{"compound": "Cs3SbF6", "space_group": "No. 146", "system": "at the lattice parameters of Rb3SbF6", "method": "hybrid DFT (HSE06)", "electron effective mass m* [m₀]": 1.19}
{"compound": "K2NaLaF6", "space_group": "I4/m", "method": "DFT-PBEsol", "electron effective mass m* [m₀]": 0.56}
{"compound": "Sr3NbN3", "space_group": "Cmcm", "system": "on the lattice of Ca3NbN3", "method": "DFT (r2SCAN)", "electron effective mass m* [m₀]": 0.72}
{"compound": "Ba3IrO6", "space_group": "No. 12", "method": "DFT (r2SCAN)", "electron effective mass m* [m₀]": 0.81}
{"compound": "C18H12N4", "space_group": "No. 2", "system": "P = 1 GPa", "method": "PBEsol+D3(BJ)", "electron effective mass m* [m₀]": 1.18}
{"compound": "C28H22O2S4", "space_group": "No. 14", "system": "P = 1.5 GPa", "method": "rVV10", "remark": "doubtful: two programs disagree under rVV10", "electron effective mass m* [m₀]": 1.95}
{"compound": "InGaP2", "space_group": "P3m1", "experiment": "InGaP2 (alloy, F-43m): electron mass 0.092 m_e (film, optically detected cyclotron resonance)", "method": "DFT-PBEsol", "electron effective mass m* [m₀]": 0.16}
{"compound": "BiAs7Se12", "space_group": "No. 6", "method": "rVV10", "electron effective mass m* [m₀]": 0.24}
{"compound": "CaZn2O3", "space_group": "No. 71", "method": "DFT (LDA)", "electron effective mass m* [m₀]": 0.28}
{"compound": "NaIrS2", "space_group": "No. 164", "method": "DFT-PBEsol", "electron effective mass m* [m₀]": 0.37}
{"compound": "RbKTiCl6", "space_group": "No. 82", "system": "at the lattice parameters of RbKZrCl6", "method": "DFT-PBEsol", "remark": "doubtful", "electron effective mass m* [m₀]": 2.76}
{"compound": "Ge3Si", "space_group": "No. 12", "system": "uniaxial ε_[100] = +1.5%, ε_⊥ = 0", "method": "DFT-PBEsol", "remark": "doubtful: the gap is so narrow that the bands may be inverted", "electron effective mass m* [m₀]": 0.11}
{"compound": "C34H54Te2", "space_group": "P-1", "method": "HSE06+D3", "electron effective mass m* [m₀]": 3.97}
{"compound": "MoWO6", "space_group": "No. 99", "system": "uniaxial ε_[110] = -2.4%, ε_⊥ = 0", "method": "rev-vdW-DF2", "remark": "doubtful: the gap is so narrow that the bands may be inverted", "electron effective mass m* [m₀]": 0.34}
{"compound": "Pb6MoW3O18", "space_group": "No. 146", "system": "at the lattice parameters of Ba6MoW3O18", "method": "DFT-PBEsol", "remark": "doubtful", "electron effective mass m* [m₀]": 5.66}
{"compound": "Zr3S4Se2", "system": "sheet", "method": "DFT-PBEsol", "remark": "doubtful", "electron effective mass m* [m₀]": 0.39}
{"compound": "bcc Ar", "space_group": "Im-3m", "experiment": "Ar (solid, Fm-3m): electron mass 0.45 m_e (from Wannier series of methyl iodide impurity, impurity absorption spectra)", "method": "SCAN", "electron effective mass m* [m₀]": 0.61}
{"compound": "InGa3Al4As8", "space_group": "No. 5", "system": "P = 3 GPa", "method": "hybrid DFT (HSE06)", "electron effective mass m* [m₀]": 0.19}
{"compound": "RnF3", "space_group": "No. 14", "system": "at the lattice parameters of XeF3", "method": "r²SCAN+D3(BJ)", "electron effective mass m* [m₀]": 1.38}
{"compound": "C12H12N2Te2", "space_group": "No. 2", "system": "P = 1 GPa", "method": "HSE06+D3(BJ)", "remark": "doubtful: the cell isn't fully relaxed", "electron effective mass m* [m₀]": 0.98}
{"compound": "C8H16N2O8S2", "space_group": "P-1", "system": "-1.5% uniaxial strain along [001], other dimensions held", "method": "HSE06+D3", "remark": "doubtful: the result may have an error that comes from the set-up or the analysis", "electron effective mass m* [m₀]": 3.87}
{"compound": "C", "space_group": "No. 12", "system": "uniaxial ε_[100] = +1%, ε_⊥ = 0", "experiment": "unstrained C (diamond, Fd-3m): electron mass 0.386 m_e (single crystal, conductivity, time-resolved cyclotron resonance)", "method": "mBJ", "electron effective mass m* [m₀]": 0.46}
{"compound": "Zn7STe6", "space_group": "I-4m2", "method": "DFT (r2SCAN)", "electron effective mass m* [m₀]": 0.13}
{"compound": "Mg2AgAlS4", "space_group": "Ama2", "method": "DFT (LDA)", "electron effective mass m* [m₀]": 0.22}